We ran hybrid DFT (HSE06) on Pb4Te2SSe (Cm) and found that its calculated VBM–CBM gap is 1.35 eV. We ran DFT (PBEsol) on MgTi2TaO6 (R3) ((0001)-plane biaxial strain: -0.8%) (remark: doubtful: the average over energy may be far from the value at the Fermi level itself, and can even change the other way) and found that its DOS near E_F (about ±0.2 eV) is 0.441 states/eV per atom. We ran DFT (r2SCAN) on GeSe2 (germanium diselenide) (P4_12_12) (applied [100]–[001] shear of +3%) and found that its harmonic mean of the directional hole effective masses is 0.679 m0, its median energy of optical excitations is 4.750 eV, its ΔE vs. the undeformed cell is 1.772 meV per atom and its τ is 0.674 GPa. We ran SCAN+rVV10 on In3AlP4 (Cmmm) and found that its atomic volume is 19.4 Å^3/atom. When Y2Hf2Ir3 (R-3m) is calculated with DFT (LDA) (remark: doubtful: it includes the strain energy of another functional's geometry), the formation enthalpy is -0.87 eV per atom. When CoMn (P4/mmm) (in the IrMn lattice) is calculated with hybrid DFT (HSE06), the DOS near E_F (about ±0.4 eV) is 0.357 states/eV per atom, the spin polarization near the Fermi level is 3.52 % and the maximum site-projected spin moment is 4.480 μB. We ran DFT (r2SCAN) on ScPtNS (P4/mmm) and found that its atomic volume is 14.3 Å^3/atom. We ran PBEsol+DMFT on FeMnPtPd2Ni3 (Pm) and found that its max. long-lived d moment (PM state) is 3.669 μB and its largest instantaneous d-shell magnetic moment is 3.802 μB. In experiments on USAs (P4/nmm), the ordered moment is 1.2 μB (ZrSiS type, for U). When USAs (P4/nmm) is calculated with WC, the DOS near E_F (about ±0.2 eV) is 1.633 states/eV per atom, the spin polarization near the Fermi level is 75.91 % and the maximum site-projected spin moment is 1.956 μB. We ran DFT (LDA) on Pd3Ga (P6_3/mmc) and found that its DOS near E_F (about ±0.2 eV) is 0.899 states/eV per atom. When BaNa4Y4 (I4/mmm) is calculated with MS1 (remark: doubtful: it includes the strain energy of another functional's geometry), the formation enthalpy is 0.39 eV per atom. When CsLiTeSe (P3m1) is calculated with PET-OMat-S (machine-learned potential), the formation enthalpy is -0.76 eV per atom. When Cd2HgS3 (Imm2) is calculated with DFT (PBEsol), the formation enthalpy is -0.47 eV per atom. We ran rMS-RPBEl on Ni8N (Fm-3m) (remark: doubtful: it includes the strain energy of another functional's geometry) and found that its formation enthalpy is 0.14 eV per atom. We ran hybrid DFT (HSE06) on AgGa3AsPSe2 (P2) (P2 ordering) and found that its atomic volume is 23.3 Å^3/atom. In experiments on C18H10Cl2N2O4 (P21/c), the volume is 10.73 Å³/atom (300 K, diffraction). When C18H10Cl2N2O4 (P2_1/c) is calculated with rVV10, the atomic volume is 10.1 Å^3/atom. We ran DFT (PBEsol) on Ti2FePdSb2 (I-42d) (external pressure of 10 GPa) and found that its atomic volume is 16.8 Å^3/atom. When AgAu3Hg4S4 (P-1) ((100)-plane biaxial strain: -1.5%) is calculated with hybrid DFT (HSE06), the a-axis lattice constant is 6.670 Å, the cell length b is 6.938 Å, the c lattice constant is 7.479 Å, the ρ_calc is 8.787 g cm⁻³, the mean nearest-neighbour distance is 2.355 Å and the shortest Hg–neighbor distance in the first coordination shell is 2.431 Å. We ran SevenNet-0 (machine-learned potential) on CaVS3 (Cmc21) and found that its formation enthalpy is -1.18 eV per atom. We ran hybrid DFT (HSE06) on CsCoS2 (Immm) ((100)-plane biaxial strain: -2.25%) (remark: doubtful: the run may have ended in a false, metastable or unconverged electronic or spin state) and found that its maximum site-projected spin moment is 1.289 μB. When Ag2AuCu5 (Immm) is calculated with MACE-MPA-0 (machine-learned potential), the polycrystalline shear wave velocity is 1.886 km s⁻¹ and the Debye temperature (elastic) is 260.0 K. When TaW4MoAs6 (P3m1) (ε_[0001] = +1.6%, uniaxial) is calculated with PBEsol+DMFT, the max. long-lived d moment (PM state) is 0.227 μB, the largest instantaneous d-shell magnetic moment is 1.809 μB and the effective mass enhancement is 1.025. When Ca2CoAlO6 (C2/m) is calculated with DFT (r2SCAN), the ρ_calc is 4.331 g cm⁻³, the mean nearest-neighbour distance is 1.948 Å, the a-axis lattice constant is 9.026 Å, the cell length b is 5.194 Å, the c lattice constant is 5.268 Å and the lattice parameter β (conventional cell) is 125.5 °. When YbI2 (hexagonal, P-3m1) is measured, the density is 5.8 g/cm³. We ran hybrid DFT (HSE06) on YbI2 (ytterbium(II) iodide) (Pnnm) (remark: doubtful: two programs disagree under PBEsol) and found that its ρ_calc is 5.732 g cm⁻³ and its cell length b is 7.523 Å.